HfCsIO$_6$ (P4$_1$22)
functional: HSE
computed energy gap: 2.29 eV

Bi$_4$Sr$_3$LiI$_2$ (I4/mmm)
functional: rev-vdW-DF2
cell volume per atom: 33.0 Å^3/atom

Rh$_2$Y (Fd$\bar{3}$m)
functional: GGA-PBEsol
intrinsic (phonon-limited) resistivity along the easy transport direction at 300 K: 24.61 μΩ cm
maximum-to-minimum directional resistivity ratio: 1.00
phonon contribution to the electrical resistivity at 77 K (Ziman formula): 4.12 μΩ cm
phonon-limited TCR at 300 K: 0.36 % per K
Drude relaxation time at 300 K: 15.4 fs
plasma frequency (PBEsol): 3.59 eV

SnSiP (P-3m1)
functional: r2SCAN, from the Fermi surface
⟨ω$_p$⟩: 4.92 eV

ZnPdRh$_2$Li$_2$ (P4/mmm)
functional: r²SCAN
enthalpy of formation: -0.23 eV per atom

CaSrS$_2$ (R$\bar{3}$m)
functional: r²SCAN
net spin moment: 0.00 μB per atom

CdLi$_2$SiO$_4$ (I$\bar{4}$2m)
functional: r²SCAN
energy above the convex hull of competing phases: 13 meV/atom

TiPN3 (C2/c)
functional: r²SCAN
D$_{calc}$: 4.08 g/cm³
energy above the convex hull of competing phases: 76 meV/atom
cohesive energy E$_c$: 5.51 eV per atom

MgI$_2$O$_6$ (P2$_1$)
functional: HSE
computed minimum vertical gap between the valence and conduction bands: 5.17 eV
computed band gap with SOC: 5.10 eV
D$_{calc}$: 4.48 g/cm³
energy above the convex hull of competing phases: -120 meV/atom

Hg$_5$Ti$_2$C (P$\bar{3}$m1)
functional: r²SCAN
enthalpy of formation: -0.32 eV per atom

LiCu4Al (F-43m)
functional: GGA-PBEsol
enthalpy of formation: -0.08 eV per atom

NaReO4 (I41/a)
functional: r2SCAN+rVV10
computed energy gap: 3.96 eV

BC$_6$N (P222$_1$)
functional: r2SCAN+D4, averaged at 300 K
mean hole effective mass m$_h$*: 0.50 mₑ

PaPd2Ge2 (I4/mmm)
functional: r²SCAN
enthalpy of formation: -0.63 eV per atom

SO3ClF (P21)
functional: r2SCAN+D4
D$_{calc}$: 2.16 g/cm³
energy above the convex hull of competing phases: 78 meV/atom

CaP (P$\bar{6}$2m)
functional: r2SCAN, averaged at 300 K
mean hole effective mass m$_h$*: 0.54 mₑ

PbAu$_2$Sb (P$\bar{6}$m2)
functional: phonons alone in PBEsol, at 300 K
electron mean free path λ (300 K): 7.3 nm

BeKB$_3$O$_6$ (R3)
functional: HSE
computed minimum vertical gap between the valence and conduction bands: 7.26 eV

Fe (Im$\bar{3}$m), nonmagnetic calculation
functional: r²SCAN
cell volume per atom: 10.2 Å^3/atom
lab value: Fe (Im-3m): volume 11.78 Å³/atom (diffraction)

Ba$_9$V$_2$O$_{24}$P$_4$ (P$\bar{3}$m1)
functional: r²SCAN
enthalpy of formation: -3.15 eV per atom

WLa$_6$O$_{12}$ (R$\bar{3}$)
functional: HSE
computed minimum vertical gap between the valence and conduction bands: 4.63 eV

PdLiH$_2$ (P4/mmm)
functional: GGA-PBEsol
intrinsic (phonon-limited) resistivity along the easy transport direction at 300 K: 6.46 μΩ cm
maximum-to-minimum directional resistivity ratio: 3.81
phonon contribution to the electrical resistivity at 77 K (Ziman formula): 0.45 μΩ cm
phonon-limited TCR at 300 K: 0.498 % per K
Drude relaxation time at 300 K: 14.0 fs
plasma frequency (PBEsol): 6.40 eV

CdMgS$_2$ (I$\bar{4}$2d)
functional: HSE06+D3
cell volume per atom: 23.1 Å^3/atom

SbOF (Aem2)
functional: HSE
computed minimum vertical gap between the valence and conduction bands: 4.66 eV

NbSn$_2$S$_2$ (R3m), wavelength: 633, thickness: 10
functional: r²SCAN
difference in %R between polarizations (λ = 633 nm): 17 points

V$_2$CeSrO$_8$ (I$\bar{4}$m2)
functional: r²SCAN
enthalpy of formation: -3.07 eV per atom

In$_4$Te$_4$SeS (P1)
functional: r2SCAN+rVV10
cell volume per atom: 33.5 Å^3/atom

Sc$_2$BNH (R$\bar{3}$m)
functional: GGA-PBE
net spin moment: 0.00 μB per atom

LuYRh2 (Fm-3m)
functional: GGA-PBEsol
D$_{calc}$: 10.41 g/cm³
density of states at the Fermi level: 0.41 per eV per atom

CsSiBr3 (P21/m)
functional: r2SCAN+rVV10
D$_{calc}$: 3.68 g/cm³
energy above the convex hull of competing phases: 137 meV/atom
cohesive energy E$_c$: 3.14 eV per atom

Na$_2$SiO$_3$ (Cmc2$_1$)
functional: r2SCAN+rVV10
remark: without LO-TO splitting
highest phonon wavenumber at q = 0 (without LO–TO splitting): 1025 1/cm

MgBi$_2$O$_6$ (P4$_2$/mnm), temperature: 300
functional: Boltzmann equation in PET-MAD, on a structure that the potential relaxed and DFT didn't
relative coherence contribution to the lattice thermal conductivity at 300 K (BTE, machine-learned potential): 2 %
four-phonon scattering rate normalized to the total rate for heat-carrying phonons at 300 K (BTE with MLP force constants): 6 %
phonon mean free path at which the normalized cumulative κ$_L$ reaches 0.5 (BTE with an MLFF, T = 300 K): 69.7 nm